Calculations on Bi2VAsO8 (I-4) (+1.6% biaxial strain in the (110) plane) with DFT (PBE) yield a volume of 13 Å³/atom.

Calculations on Ge3Si2C (Imm2) (+3% uniaxial strain along [001]) with SevenNet-0 (machine-learned potential) (remark: doubtful: it relaxed to a cell whose proportions differ from the given one's by over 8%) yield a volume of 18 Å³/atom.

With DFT (PBE), we obtain for Mg3SSe2 (No. 156) a volume of 26 Å³/atom.

With MACE-MPA-0 (machine-learned potential), we obtain for Sn2Ge3SSe4 (No. 8) a volume of 25 Å³/atom.

With PBE+U, we obtain for NiFe2Cr2O8 (No. 64) a volume of 11 Å³/atom.

With DFT (PBEsol), we obtain for BaCaHf2O6 (No. 6) a volume of 14 Å³/atom.

Calculations on InGaNAs (No. 6) (-0.5% biaxial strain parallel to (001)) with DFT (PBE) yield a volume of 19 Å³/atom.

With DFT (PBE), we obtain for Cr2HfZrN4 (No. 65) (-4.5% biaxial strain parallel to (001)) a volume of 10 Å³/atom.

With DFT (PBEsol), we obtain for RuNiAl2 (Cmmm) (+3% uniaxial strain along [100]) a volume of 13 Å³/atom.

With rev-vdW-DF2, we obtain for HgTe (P3221) (at 2 GPa) a volume of 30 Å³/atom. Experiment gives HgTe (F-43m) at ambient pressure a volume of 33.85 Å³/atom (diffraction).

Calculations on HfZrTi2Si4 (No. 6) (uniaxial strain ε = -1.5% along [010]) with DFT (PBEsol) yield a volume of 16 Å³/atom.

With DFT (PBEsol), we obtain for Mo2HfTiO8 (No. 71) a volume of 11 Å³/atom.

Calculations on Ba4PbTi5O15 (P4/mmm) (-1.5% uniaxial strain along [110]) with MACE-MPA-0 (machine-learned potential) yield a volume of 13 Å³/atom.

With optB88-vdW, we obtain for Ga4AlSb5 (No. 160) a volume of 31 Å³/atom.

Calculations on Al2PBr (No. 166) (at 1 gigapascals) with DFT-LDA yield a volume of 19 Å³/atom.

Calculations on Mg2Gd2AlSi4 (No. 64) with PBE+U yield a volume of 20 Å³/atom.

Calculations on zirconium titanate (No. 13) (+1% biaxial strain parallel to (010)) with rigid-ion Morse (force field) yield a volume of 13 Å³/atom.

With DFT-LDA, we obtain for PbSnO2 (No. 36) (at 3 gigapascals) a volume of 16 Å³/atom.

Calculations on Ag2InAl3 (No. 42) with vdW-DF yield a volume of 21 Å³/atom.

With PET-OMat-S (machine-learned potential), we obtain for Cu2CoSnSe4 (I-42m) (+1.2% biaxial strain in the (110) plane) a volume of 24 Å³/atom. Experiment gives unstrained Cu2CoSnSe4 (I-42m) a volume of 22.72 Å³/atom (diffraction).

Calculations on HfCoNi2Si4 (Pm) with PET-OMAD-S (machine-learned potential) yield a volume of 13 Å³/atom.

With DFT (PBEsol), we obtain for PdBi (No. 194) a volume of 23 Å³/atom. Measurements on it find a volume of 22.04 Å³/atom (diffraction).

Calculations on BiTeF (No. 186) with DFT-LDA yield a volume of 26 Å³/atom.

Calculations on Nb8C5 (R-3m) with SevenNet-l3i5 (machine-learned potential) yield a volume of 14 Å³/atom.